First-principles data

| formula | symmetry | case | method | remark | result | observed |
|---|---|---|---|---|---|---|
| Th3ScAs4 | Pm-3m | - | DFT-PBEsol | - | atomic volume 25 Å3/atom | - |
| tetragonal NaZnAs | P4/nmm | - | DFT-PBEsol | - | bulk modulus B$_0$ 42 GPa | - |
| orthorhombic TiCoSi | Pnma | - | DFT-PBE | doubtful: it includes the strain energy of another functional's geometry | ΔH$_f$ -0.8 eV per atom | - |
| 1T-SnSSe | - | isolated sheet, layer count 1 | revTPSS | - | average electron effective mass 0.33 m₀ | - |
| tetragonal TaNiAl$_2$ | I-4m2 | (100) slab, thickness t = 3.8 Å | EAM (force field) | - | surface energy 1.3 J m-2 | - |
| cubic Na$_4$MoWO$_8$ | F-43m | - | DFT-PBEsol | doubtful | average electron effective mass 6.91 m₀ | - |
| rhombohedral CdP$_2$SnS$_6$ | R-3 | isolated sheet, layer count 1 | rev-vdW-DF2 | - | calculated E$_{gap}$ 1.9 eV | - |
| monoclinic ordered Ge$_{0.4}$Si$_{0.6}$O$_2$ | C2 | neutral Si vacancy (site 1 of 2), pure-element reservoirs, 30-atom supercell | PET-OMAD-S (machine-learned potential) | - | energy of formation 12.0 eV | - |
| LaCuSbO | P4/nmm | - | DFT-r2SCAN | doubtful: it includes the strain energy of another functional's geometry | ΔH$_f$ -1.9 eV per atom | - |
| CsCl-type TiFe | - | (110) slab, thickness t = 10.3 Å | DFT-r2SCAN | doubtful | WF 4.6 eV | - |
| Ta2AgAl5 | P4/mmm | neutral Al vacancy (next to 8 Al and 4 Ta), 32-atom cell, from the pure elements | SevenNet-l3i5 (machine-learned potential) | - | energy of formation 2.0 eV | - |
| beta-Ag$_2$Te | - | (001) slab, thickness t = 15.2 Å | optB88-vdW | - | calculated E$_{gap}$ 0.0 eV | bulk Ag2Te (P21/c): band gap 0.06 eV |
| zinc blende Si$_{0.5}$Ge$_{0.5}$ | - | (110) slab, 9.9 Å slab, dangling bonds saturated with H | DFT-r2SCAN | - | surface energy referenced to the bulk and molecular H$_2$ 0.236 J m-2 | - |
| tetragonal CuPN$_2$ | I-42d | (110) slab, thickness t = 9.3 Å | DFT-HSE06 | - | electron affinity 3.6 eV | - |
| cubic Li$_3$PO$_4$ | P-43n | substitutional Hg on the Li site, sublattice concentration 1/12 | RPBE | - | total magnetic moment per cell 0.990 Bohr magnetons; largest single-site spin moment (m$_{max}$) 0.240 Bohr magnetons | - |
| Ni$_2$In$_3$ | - | (0001) thin film, approx. thickness 11 Å, Ag instead of the outermost In | DFT-PBEsol | - | average distance from each atom to its closest neighbor 2.518 Å; out-of-plane distance between the outermost atoms 8.799 Å; nearest-neighbour distance from a substitution site to the rest of the slab 2.524 Å | - |